First-principles data

Crystal  Symmetry  Case  Method  Remark  Result  measured
ordered Sn0.0625Si0.4375Ge0.5  P-4m2  -  PET-OMAD-S (machine-learned potential)  without LO-TO splitting  highest Γ-point phonon frequency 396 cm-1  -
TiCr2NbO8  Cmmm  -  LDA  -  net magnetic moment μ 0.42 μ_B/atom  -
ordered Ba0.5Sr0.5TiO3  Pm  (100) biaxial strain, ε = -0.8%  rigid-ion Morse (force field)  doubtful  total energy per atom referenced to zero strain 1.128 meV per atom; direction-averaged in-plane stress σip (positive for tension) -1.845 GPa  -
zinc-blende GaSb  F-43m  ε_[001] = +1.6%, uniaxial  PBE  without LO-TO splitting  highest Γ-point phonon frequency 215 cm-1  GaSb (F-43m): highest zone-centre phonon 226 cm⁻¹ (by Raman scattering, on a bulk sample)
Sr2NCl  R-3m  -4.5% biaxial strain in the (0001) plane  PBEsol  -  total energy per atom referenced to zero strain 35.49 meV per atom; direction-averaged in-plane stress σip (positive for tension) -5.864 GPa  -
PbHgSe2  -  sheet, +0.75% biaxial strain in its plane  WC  doubtful: the gap is so narrow that the bands may be inverted  directional harmonic mean hole mass ⟨1/mh*⟩⁻¹ 0.066 mₑ  -
Pb3Se2Te  I4/mmm  -  r²SCAN  -  theoretical min. direct gap 0.503 eV  -
RbAu  Pm-3m  -  LDA  -  longitudinal sound velocity vl (polycrystalline) 2.138 km/s; isotropic aggregate VS 1.105 km/s; θD^el 119.2 K  -
ordered ZnS0.25Se0.25Te0.5  P-42m  -  r²SCAN  -  directional harmonic mean hole mass ⟨1/mh*⟩⁻¹ 0.267 mₑ  -
Ag2CO3  C2/m  pressurized to 5 GPa  r²SCAN  -  longest center-to-vertex distance in the O coordination polyhedron 1.291 Å; change in cell volume -7.942 %  -
HfOF2  P4/mmm  pressurized to 3 GPa  PBE  -  theoretical min. direct gap 3.674 eV  -
L12 Ni3Fe  Pm-3m  +2% biaxial strain in the (001) plane, other dimensions held  PBE  -  net magnetic moment μ 1.24 μ_B/atom  unstrained Ni3Fe (Cu3Au type, Pm-3m): saturation moment per atom 1.2 μB (ordered, approximate)